Computed values

r2SCAN+D3(BJ) gives InGaS2Se (Cmc2_1, #36) (uniaxial strain ∥ [010]: -0.75%) a calculated band gap of 1.93 eV.
DFT (PBEsol) predicts that CsRbSbF5 (Amm2) (-0.8% biaxial strain in the (100) plane) (remark: without LO-TO splitting) has a highest zone-center phonon of 522 cm⁻¹.
CAM-B3LYP gives Sn4TiS4Se6 (P3m1, #156) (4 GPa) a calculated band gap of 3.13 eV.
r2SCAN+rVV10 gives Pb2Si3 (R-3m, #166) a formation energy of 0.38 eV per atom.
GFN1-xTB (tight binding) gives InGa2AlSbP3 (Pm) a shear modulus (Hill average) of 29.71 GPa, a Young's modulus (Hill average) of 77.97 GPa, a highest zone-centre vibration of the computed cell of 394.1 cm⁻¹, a Poisson's ratio (Hill average) of 0.312, a Vickers hardness (empirical estimate) of 4.486 GPa and a longitudinal speed of sound in a polycrystal of 5.020 km/s.
DFT (PBEsol) gives Ca2Si3 (Immm, #71) a volume of 20.3 Å³ per atom.
DFT (PBEsol) predicts that TlSb2O4Br (P4/mmm) has a refractive index at 193 nm of 1.458, an extinction coefficient at 193 nm of 1.883 and a long-wavelength refractive index (mean over directions) of 2.716.
HISS predicts that Al4CO4 (Cmc21) (+0.5% biaxial strain in the (001) plane) has a calculated smallest direct gap of 5.963 eV.
r2SCAN+rVV10 predicts that Nb2Mo2SSe7 (P3m1, #156) has a formation energy of -0.89 eV per atom.
PET-OMAD-S (machine-learned potential) predicts that Mo3AlCN (P-3m1, #164) (remark: doubtful: it relaxed to a cell whose proportions differ from the given one's by over 8%) has a volume of 12.0 Å³ per atom.
DFT (PBEsol) gives SrGeNb2O8 (C2/m, #12) ((001) in-plane biaxial strain of -1%) a volume of 14.8 Å³ per atom.
GFN1-xTB (tight binding) gives Cu2HgBrCl2I (P1, #1) ((001) in-plane biaxial strain of +1.6%) an energy relative to the unstrained cell of 1.154 meV/atom and a mean in-plane stress, positive in tension of 0.404 GPa.
DFT (PBEsol) predicts that NaTlS (P3m1, #156) has a long-wavelength refractive index (mean over directions) of 2.590.
r2SCAN meta-GGA predicts that CdAlBiS (R3m, #160) has a density of 5.513 g/cm³, a mean distance to the nearest neighbour of 2.483 Å, a lattice constant a of 4.360 Å, a lattice constant c of 20.89 Å and a mean distance from the Bi site to its 4 nearest neighbours of 2.733 Å.
r2SCAN meta-GGA gives cobalt distannide (CoSn2) (Fm-3m, #225) ((001) in-plane biaxial strain of +1%) a volume of 19.5 Å³ per atom. Experiment gives unstrained CoSn2 (I4/mcm) a volume of 18.42 Å³/atom (diffraction).
BEEF-vdW gives Ag2CuIn (Pmmm, #47) a density of states within about 0.2 eV of the Fermi level of 0.295 states/eV per atom and a mean Fermi velocity of 11.47 10⁵ m/s.
PET-MAD-S 1.6 (machine-learned potential) gives Y3CuPd2In3 (P-6, #174) a volume of 21.6 Å³ per atom.
r2SCAN+D3(BJ)-ATM predicts that CsRbLi2Zn2O4 (C222) (-1% uniaxial strain along [001]) has a static dielectric constant of 11.9.
r2SCAN+D4 gives Cs3RbCu2P2 (Pm) (-1.2% biaxial strain in the (100) plane) (remark: doubtful) a mean electronic relative permittivity of 6.117 and a long-wavelength refractive index (mean over directions) of 2.473.
TM predicts that CaZnOTe (P6_3mc, #186) has a hole mass (harmonic mean over directions) of 0.324 m_e.
HISS predicts that ZrTa2C (Cmmm, #65) has a lowest optical phonon at the zone centre (negative if imaginary) of 128.0 cm⁻¹.
r2SCANh predicts that InAl3P3As (P3m1, #156) has a calculated smallest direct gap of 2.569 eV.
MACE-MPA-0 (machine-learned potential) gives Fe6AlGe (P4/mmm) a bulk modulus of 167 GPa.
r2SCAN meta-GGA predicts that NaMgAsO4 (I-4, #82) (10 GPa) (remark: without LO-TO splitting) has a highest zone-center phonon of 883 cm⁻¹.